{"compound": "Zr2RuGe2", "space_group": "P4/mbm", "method": "r²SCAN", "second-order elastic constant C33 [GPa]": 243.4, "second-order elastic constant C44 [GPa]": 105.8, "Poisson's ratio (Voigt–Reuss–Hill average)": 0.298, "polycrystalline longitudinal sound velocity [km s⁻¹]": 5.745, "transverse sound velocity vt of the polycrystalline aggregate [km s⁻¹]": 3.083, "Debye temperature from elastic wave velocities [K]": 395.0}
{"compound": "hexagonal ScHfNi4Al2 intermetallic", "space_group": "P-6m2, hexagonal", "method": "r²SCAN", "second-order elastic constant C33 [GPa]": 207.7, "second-order elastic constant C44 [GPa]": 55.14, "Poisson's ratio (Voigt–Reuss–Hill average)": 0.323, "polycrystalline longitudinal sound velocity [km s⁻¹]": 5.482, "transverse sound velocity vt of the polycrystalline aggregate [km s⁻¹]": 2.802, "Debye temperature from elastic wave velocities [K]": 385.1}
{"compound": "hexagonal LaZnGe (lanthanum zinc germanide)", "space_group": "P63/mmc, hexagonal", "method": "r²SCAN", "second-order elastic constant C33 [GPa]": 122.1, "second-order elastic constant C44 [GPa]": 56.93, "Poisson's ratio (Voigt–Reuss–Hill average)": 0.198, "polycrystalline longitudinal sound velocity [km s⁻¹]": 4.843, "transverse sound velocity vt of the polycrystalline aggregate [km s⁻¹]": 2.973, "Debye temperature from elastic wave velocities [K]": 342.8}
{"compound": "trigonal CsZnInCl6 (cesium zinc indium chloride)", "space_group": "P312, trigonal", "method": "r²SCAN", "second-order elastic constant C33 [GPa]": 22.55, "second-order elastic constant C44 [GPa]": 6.70, "Poisson's ratio (Voigt–Reuss–Hill average)": 0.329, "polycrystalline longitudinal sound velocity [km s⁻¹]": 3.110, "transverse sound velocity vt of the polycrystalline aggregate [km s⁻¹]": 1.571, "Debye temperature from elastic wave velocities [K]": 165.6}
{"compound": "tetragonal Rb2NiCl5 (rubidium nickel chloride)", "space_group": "I4mm, tetragonal", "method": "GGA-PBEsol", "second-order elastic constant C33 [GPa]": 19.57, "second-order elastic constant C44 [GPa]": 8.13, "largest atomic spin magnetic moment [μ_B]": 0.648, "Poisson's ratio (Voigt–Reuss–Hill average)": 0.287, "polycrystalline longitudinal sound velocity [km s⁻¹]": 2.750, "transverse sound velocity vt of the polycrystalline aggregate [km s⁻¹]": 1.502}
{"compound": "tetragonal YSF", "method": "LDA", "second-order elastic constant C33 [GPa]": 201.3, "second-order elastic constant C44 [GPa]": 67.77, "Poisson's ratio (Voigt–Reuss–Hill average)": 0.269, "polycrystalline longitudinal sound velocity [km s⁻¹]": 6.537, "transverse sound velocity vt of the polycrystalline aggregate [km s⁻¹]": 3.676, "Debye temperature from elastic wave velocities [K]": 491.6}
{"compound": "CuAu-type InGaP2", "method": "r²SCAN", "second-order elastic constant C33 [GPa]": 118.2, "second-order elastic constant C44 [GPa]": 56.62, "Poisson's ratio (Voigt–Reuss–Hill average)": 0.262, "Vickers hardness (empirical model) [GPa]": 6.586, "polycrystalline longitudinal sound velocity [km s⁻¹]": 5.501, "transverse sound velocity vt of the polycrystalline aggregate [km s⁻¹]": 3.122}
{"compound": "tetragonal Mg2AgAlTe4 (magnesium silver aluminum telluride)", "space_group": "I-42m, tetragonal", "method": "vdW-DF-cx", "second-order elastic constant C33 [GPa]": 50.22, "second-order elastic constant C44 [GPa]": 16.27, "Poisson's ratio (Voigt–Reuss–Hill average)": 0.367, "polycrystalline longitudinal sound velocity [km s⁻¹]": 3.611, "transverse sound velocity vt of the polycrystalline aggregate [km s⁻¹]": 1.655, "Debye temperature from elastic wave velocities [K]": 174.5}
{"compound": "Nb2SN", "space_group": "P63/mmc", "method": "GGA-PBEsol", "second-order elastic constant C33 [GPa]": 313.1, "second-order elastic constant C44 [GPa]": 67.66, "Poisson's ratio (Voigt–Reuss–Hill average)": 0.398, "polycrystalline longitudinal sound velocity [km s⁻¹]": 5.477, "transverse sound velocity vt of the polycrystalline aggregate [km s⁻¹]": 2.252, "Debye temperature from elastic wave velocities [K]": 321.2}
{"compound": "TaNi2Al5", "space_group": "I4/mmm", "method": "r²SCAN", "second-order elastic constant C33 [GPa]": 245.7, "second-order elastic constant C44 [GPa]": 116.8, "Poisson's ratio (Voigt–Reuss–Hill average)": 0.238, "polycrystalline longitudinal sound velocity [km s⁻¹]": 6.590, "transverse sound velocity vt of the polycrystalline aggregate [km s⁻¹]": 3.862, "Debye temperature from elastic wave velocities [K]": 532.5}
{"compound": "rhombohedral Sc4AgNi2Zn intermetallic", "space_group": "R-3m, rhombohedral", "method": "GGA-PBEsol", "second-order elastic constant C33 [GPa]": 151.9, "second-order elastic constant C44 [GPa]": 34.23, "Poisson's ratio (Voigt–Reuss–Hill average)": 0.341, "polycrystalline longitudinal sound velocity [km s⁻¹]": 5.114, "transverse sound velocity vt of the polycrystalline aggregate [km s⁻¹]": 2.513, "Debye temperature from elastic wave velocities [K]": 327.0}
{"compound": "rhombohedral Y4Pd2ZnGa intermetallic", "space_group": "R-3m, rhombohedral", "system": "on the lattice of Y4Cu2ZnGa", "method": "GGA-PBEsol", "second-order elastic constant C33 [GPa]": 140.0, "second-order elastic constant C44 [GPa]": 29.29, "Poisson's ratio (Voigt–Reuss–Hill average)": 0.339, "polycrystalline longitudinal sound velocity [km s⁻¹]": 4.382, "transverse sound velocity vt of the polycrystalline aggregate [km s⁻¹]": 2.162, "Debye temperature from elastic wave velocities [K]": 261.4}
{"compound": "AlB2-type TiB2", "space_group": "P6/mmm", "measured": "C33 440 GPa (hexagonal, single crystal, 298 K), C44 260 GPa (single crystal, dynamic resonance), Poisson's ratio 0.11 (polycrystal), longitudinal speed of sound 10.79 km/s (ceramic, sample density 4.36 g/cm3), transverse speed of sound 7.32 km/s (ceramic, density 4.48 g/cm3), Debye temperature 820 K (calorimetric, low-temperature heat capacity)", "method": "GGA-PBEsol", "second-order elastic constant C33 [GPa]": 472.8, "second-order elastic constant C44 [GPa]": 276.5, "Poisson's ratio (Voigt–Reuss–Hill average)": 0.120, "polycrystalline longitudinal sound velocity [km s⁻¹]": 11.68, "transverse sound velocity vt of the polycrystalline aggregate [km s⁻¹]": 7.672, "Debye temperature from elastic wave velocities [K]": 1231}
{"compound": "LaPdAl5", "space_group": "P4/mmm", "method": "BLYP", "second-order elastic constant C33 [GPa]": 128.0, "second-order elastic constant C44 [GPa]": 30.43, "Poisson's ratio (Voigt–Reuss–Hill average)": 0.231, "polycrystalline longitudinal sound velocity [km s⁻¹]": 5.107, "transverse sound velocity vt of the polycrystalline aggregate [km s⁻¹]": 3.022, "Debye temperature from elastic wave velocities [K]": 359.2}
{"compound": "tetragonal V3MoC4 (vanadium molybdenum carbide)", "space_group": "P4/mmm, tetragonal", "system": "on the lattice of V3CrC4", "method": "r²SCAN", "second-order elastic constant C33 [GPa]": 870.8, "second-order elastic constant C44 [GPa]": 207.7, "Poisson's ratio (Voigt–Reuss–Hill average)": 0.248, "polycrystalline longitudinal sound velocity [km s⁻¹]": 10.39, "transverse sound velocity vt of the polycrystalline aggregate [km s⁻¹]": 6.011, "Debye temperature from elastic wave velocities [K]": 964.0}
{"compound": "tetragonal Rh3Cd2In intermetallic", "space_group": "P4/mmm, tetragonal", "method": "r²SCAN", "second-order elastic constant C33 [GPa]": 203.8, "second-order elastic constant C44 [GPa]": 96.07, "Poisson's ratio (Voigt–Reuss–Hill average)": 0.319, "polycrystalline longitudinal sound velocity [km s⁻¹]": 4.725, "transverse sound velocity vt of the polycrystalline aggregate [km s⁻¹]": 2.438, "Debye temperature from elastic wave velocities [K]": 320.6}
{"compound": "CaAgZnSi2", "space_group": "I-4m2", "method": "HISS", "second-order elastic constant C33 [GPa]": 165.6, "second-order elastic constant C44 [GPa]": 60.60, "Poisson's ratio (Voigt–Reuss–Hill average)": 0.228, "polycrystalline longitudinal sound velocity [km s⁻¹]": 5.588, "transverse sound velocity vt of the polycrystalline aggregate [km s⁻¹]": 3.317, "Debye temperature from elastic wave velocities [K]": 413.1}
{"compound": "rhombohedral CdSiH6", "space_group": "R-3, rhombohedral", "method": "r²SCAN", "second-order elastic constant C33 [GPa]": 75.88, "second-order elastic constant C44 [GPa]": 26.74, "Poisson's ratio (Voigt–Reuss–Hill average)": 0.186, "polycrystalline longitudinal sound velocity [km s⁻¹]": 4.142, "transverse sound velocity vt of the polycrystalline aggregate [km s⁻¹]": 2.573, "Debye temperature from elastic wave velocities [K]": 399.4}
{"compound": "trigonal RbCdBiBr6 (rubidium cadmium bismuth bromide)", "space_group": "P312, trigonal", "method": "HSE06", "second-order elastic constant C33 [GPa]": 10.63, "second-order elastic constant C44 [GPa]": 4.46, "Poisson's ratio (Voigt–Reuss–Hill average)": 0.327, "polycrystalline longitudinal sound velocity [km s⁻¹]": 2.077, "transverse sound velocity vt of the polycrystalline aggregate [km s⁻¹]": 1.054, "Debye temperature from elastic wave velocities [K]": 103.1}
{"compound": "tetragonal CdZn3Te4 (cadmium zinc telluride)", "space_group": "P-4m2, tetragonal", "method": "GGA-PBEsol", "second-order elastic constant C33 [GPa]": 66.78, "second-order elastic constant C44 [GPa]": 28.00, "Poisson's ratio (Voigt–Reuss–Hill average)": 0.309, "polycrystalline longitudinal sound velocity [km s⁻¹]": 3.631, "transverse sound velocity vt of the polycrystalline aggregate [km s⁻¹]": 1.908, "Debye temperature from elastic wave velocities [K]": 206.2}
{"compound": "tetragonal Ti3RuZn2 intermetallic", "space_group": "P4/mmm, tetragonal", "method": "GGA-PBEsol", "second-order elastic constant C33 [GPa]": 180.8, "second-order elastic constant C44 [GPa]": 89.24, "Poisson's ratio (Voigt–Reuss–Hill average)": 0.297, "polycrystalline longitudinal sound velocity [km s⁻¹]": 5.944, "transverse sound velocity vt of the polycrystalline aggregate [km s⁻¹]": 3.193, "Debye temperature from elastic wave velocities [K]": 434.1}
{"compound": "hexagonal ZrW2 intermetallic", "space_group": "P63/mmc, hexagonal", "system": "on the lattice of TiW2", "method": "HSE06", "second-order elastic constant C33 [GPa]": 455.3, "second-order elastic constant C44 [GPa]": 92.41, "Poisson's ratio (Voigt–Reuss–Hill average)": 0.336, "polycrystalline longitudinal sound velocity [km s⁻¹]": 5.522, "transverse sound velocity vt of the polycrystalline aggregate [km s⁻¹]": 2.746, "Debye temperature from elastic wave velocities [K]": 356.5}
{"compound": "hexagonal MgYAu2 intermetallic", "space_group": "P63/mmc, hexagonal", "method": "r²SCAN", "second-order elastic constant C33 [GPa]": 153.4, "second-order elastic constant C44 [GPa]": 31.37, "Poisson's ratio (Voigt–Reuss–Hill average)": 0.344, "polycrystalline longitudinal sound velocity [km s⁻¹]": 3.714, "transverse sound velocity vt of the polycrystalline aggregate [km s⁻¹]": 1.812, "Debye temperature from elastic wave velocities [K]": 219.5}
{"compound": "trigonal TiW3S7Te", "space_group": "P3m1, trigonal", "method": "r2SCAN+D3(BJ)", "second-order elastic constant C33 [GPa]": 53.55, "second-order elastic constant C44 [GPa]": 13.48, "Poisson's ratio (Voigt–Reuss–Hill average)": 0.233}